When a sheet of InSe (+2.4% uniaxial strain in its plane, at right angles to a shortest lattice vector) is calculated with PBE0@PBE, the E_vac − E_VBM is 6.7 eV.
We ran GW (G₀W₀@PBE) on zinc-blende Si0.5Sn0.5 (+2% strain applied along the [111] axis) and found that its calculated band-gap energy is 0.7 eV.
We ran MACE-MPA-0 (machine-learned potential) on PtPdTe2Se2 (Pm) (remark: without LO-TO splitting) and found that its highest Γ-point phonon frequency is 176 1/cm.
When TaAs (tantalum arsenide) (I41md, tetragonal) (-3% equibiaxial strain in (110)) is calculated with PBEsol, the a-axis length is 3.404 Å, the unit cell dimension c is 11.25 Å, the ρ_calc is 13.05 g/cc, the mean nearest-neighbor separation is 2.524 Å, the min. As–1NN distance is 2.524 Å and the largest As–ligand distance in the first coordination shell is 2.622 Å. Measurements on unstrained TaAs (NbAs type, I41md) find a = 3.437, c = 11.656 Å.
We ran r²SCAN on an ultrathin sheet of ordered Zr0.5Ti0.5Se2 (+1.6% equibiaxial in-plane strain) (remark: without LO-TO splitting) and found that its highest Γ-point phonon frequency is 276 1/cm.
When TaW3C2 (P63/mmc) (-2.25% biaxial strain in the (10-10) plane) is calculated with PET-OMat-S (machine-learned potential), the ΔE vs. the undeformed cell is 16.40 meV/atom and the average in-plane stress (tensile positive) is -9.459 GPa.
We ran HSE06 on CdHgSSe (Pmm2) (+1.2% biaxial strain in the (001) plane) and found that its calculated band-gap energy is 0.9 eV.
We ran SCAN on Sn2GeSiTe8 (P-42m) and found that its D(E) averaged from about 0.4 eV below to about 0.4 eV above E_F is 0.587 states/eV per atom.
We ran PBEsol on V3O4 (Fd-3m, cubic) (+1.2% equibiaxial strain in (001)) and found that its volume per atom is 11 Å3/atom.
We ran GW (G₀W₀@PBE) on ordered In0.5Al0.5N (I-42d, tetragonal) (+3.6% equibiaxial strain in (001)) and found that its calculated band-gap energy is 2.1 eV. Experimentally, In0.5Al0.5N (alloy, wurtzite, P63mc) has an optical gap of 2.56 eV (film, sputtered on sapphire, degenerate n-type 10^20-10^21 cm-3, Burstein-Moss shifted).
We ran PBEsol on Pb3HfZr2O9 (P3m1) (+3% biaxial strain in the (0001) plane) (remark: without LO-TO splitting) and found that its highest Γ-point phonon frequency is 734 1/cm.
When hexagonal zinc(II) sulfide (+3% strain applied along the [1-100] axis) is calculated with PET-OMAD-S (machine-learned potential), the volume per atom is 19 Å3/atom. When unstrained ZnS (P63mc) is measured, the volume is 19.81 Å³/atom (diffraction).
We ran r²SCAN on Mo2W2BP (P21, monoclinic) (+0.5% strain applied along the [100] axis) and found that its largest W–ligand distance in the first coordination shell is 2.432 Å and its mean transverse strain ε_trans is -0.153 %.
When Co2Mo (Fd-3m, cubic) (-2.4% equibiaxial strain in (001)) is calculated with PBEsol, the ρ_calc is 10.41 g/cc, the mean nearest-neighbor separation is 2.392 Å, the min. Co–1NN distance is 2.258 Å, the largest Co–ligand distance in the first coordination shell is 2.312 Å and the strain perpendicular to the (001) plane is 2.214 %.
We ran LDA on sinoite (disilicon dinitride oxide) (-3% equibiaxial strain in (001)) and found that its largest N–ligand distance in the first coordination shell is 1.711 Å and its strain perpendicular to the (001) plane is 0.447 %.
When a sheet of Bi2S3 is calculated with PBE, the a-axis length is 4.052 Å, the mean nearest-neighbor separation is 2.797 Å and the thickness between the outermost atoms is 6.637 Å.
When ScSnGeSbSe5 (P3m1) (+2% biaxial strain in the (0001) plane) is calculated with r2SCAN0, the calculated band-gap energy is 1.6 eV.
We ran LDA on ordered In0.5Ga0.5N (P3m1, trigonal) and found that its lowest optical-branch frequency at the BZ center (negative for an imaginary mode) is 103.8 1/cm.
When FeCoNi2 (Pmm2) is calculated with r²SCAN, the D(E) averaged from about 0.2 eV below to about 0.2 eV above E_F is 0.578 states/eV per atom, the spin polarisation of the electronic states near the Fermi level is -51.19 % and the highest spin moment of any atom is 3.029 μB.
We ran PBEsol on Ti2LaSbO6 (Cm, monoclinic) (P = 8 GPa) and found that its D(E) averaged from about 0.2 eV below to about 0.2 eV above E_F is 0.139 states/eV per atom.
When 3C-SiC (F-43m) (-1% biaxial strain in the (001) plane) is calculated with PBEsol, the ΔE vs. the undeformed cell is 2.871 meV/atom and the average in-plane stress (tensile positive) is -4.449 GPa.
When InTi2C MAX phase (P = 6 GPa) is calculated with PBEsol, the lowest optical-branch frequency at the BZ center (negative for an imaginary mode) is 72.79 1/cm.
When CuNiCo2 (Imm2, orthorhombic) is calculated with PBEsol, the enthalpy of formation is 0.1 eV atom⁻¹.
When ordered InGa0.5Al0.5O3 (R3, rhombohedral) is calculated with SevenNet-0+D3(BJ) (machine-learned potential), the lowest optical-branch frequency at the BZ center (negative for an imaginary mode) is 130.2 1/cm.